DFT results

Q: What does DFT (PBEsol) give for calcite calcium carbonate (R-3c) (at 10 GPa)?
A: The calculated VBM–CBM gap is 5.08 eV.

Q: What does MACE-MPA-0 (machine-learned potential) give for trigonal TaNbSi (P3m1)?
A: The min. optical phonon freq. at Γ (imag. as negative) is 95.01 1/cm.

Q: What does r2SCAN meta-GGA give for AlB2-type zirconium boride?
A: The bulk resistivity at room temperature is 5.2 μΩ·cm.
Experiment gives it a resistivity of 9.2 μΩ cm (298 K).

Task: estimate the r2SCAN+rVV10 result for ZnO (F-43m).
Answer: cell volume per atom 11.8 Å³ per atom
As measured, ZnO (P63mc) has a volume of 11.90 Å³/atom (293 K, diffraction).

Q: What does DFT (PBEsol) give for cubic YAg2Al (Fm-3m) (remark: without LO-TO splitting)?
A: The maximum zone-center phonon frequency (no LO-TO splitting) is 202 1/cm.

Task: estimate the PET-MAD-S 1.6 (machine-learned potential) result for tetragonal TiNbTaAl5 (P4/mmm).
Answer: bulk elastic modulus 121 GPa

Task: estimate the r2SCAN meta-GGA result for trigonal NbTiCN (P3m1).
Answer: min. optical phonon freq. at Γ (imag. as negative) 138.2 1/cm, phonon-limited basal-plane resistivity at 300 K 44.53 μΩ·cm, c-axis resistivity due to electron-phonon scattering at 300 K 38.00 μΩ·cm, EPC constant λ 0.585 and electron mean free path at 300 K 3.301 nm

Task: estimate the DFT (PBEsol) result for hcp hafnium metal ((0001)-plane biaxial strain: -2%).
Answer: near-Fermi-level density of states (DOS, window half-width ≈ 0.2 eV) 0.827 states/eV per atom, mean Fermi velocity ⟨v_F⟩ 3.751 10⁵ m/s, ħω_p (directional average) 4.162 eV, Drude ħω_p (ab-plane component) 3.987 eV, ω_p ∥ c 4.492 eV and bulk resistivity × MFP, directional mean 13.79 10⁻¹⁶ Ω m²

Task: estimate the DFT (PBEsol) result for zinc-blende aluminum monophosphide (F-43m) (-1% [111] uniaxial strain).
Answer: ΔE vs. the undeformed cell 0.957 meV atom⁻¹ and longitudinal stress in uniaxial tension (+) or compression (−) -1.448 GPa

Task: estimate the DFT (PBEsol) result for B2 ScCd (Pm-3m).
Answer: bulk elastic modulus 76 GPa

Q: What does LDA+SOC give for In (I4/mmm)?
A: The near-Fermi-level density of states (DOS, window half-width ≈ 0.2 eV) is 0.431 states/eV per atom and the mean Fermi velocity ⟨v_F⟩ is 14.88 10⁵ m/s.

Task: estimate the r2SCAN meta-GGA result for hexagonal close-packed metallic silver.
Answer: ρλ figure of merit for basal-plane transport 8.235 10⁻¹⁶ Ω m² and c-axis resistivity scaling figure of merit (ρ_0λ) 8.839 10⁻¹⁶ Ω m²

Q: What does DFT (PBEsol) give for hexagonal diamond elemental silicon (P63/mmc) (at 8 GPa)?
A: The lattice constant a is 3.732 Å, the unit-cell parameter c is 6.179 Å, the ρ is 2.502 g/cm³, the mean NN distance is 2.292 Å, the minimum first-shell distance around Si is 2.292 Å and the maximum first-shell bond length around silicon is 2.308 Å.
Measurements on Si (amorphous) at ambient pressure find a density of 2.32 g/cm³ (300 K). Measurements on Si (δ-Si, α-La type, P63/mmc) at ambient pressure find a = 3.8, c = 6.28 Å (decompressed from β-Si).

Q: What does r2SCAN meta-GGA give for NbRuPtAl (P4mm)?
A: The formation energy from the elements is -0.71 eV atom⁻¹.

Q: What does DFT (PBE) give for Li2PdO2 (Immm) (-1.5% uniaxial strain along [010]) (remark: doubtful)?
A: The m_h* (harmonic average over directions) is 2.427 m_e.

Q: What does DFT (PBE) give for hexagonal TiGe (P63/mmc) (remark: doubtful)?
A: The mean Fermi velocity ⟨v_F⟩ is 2.726 10⁵ m/s.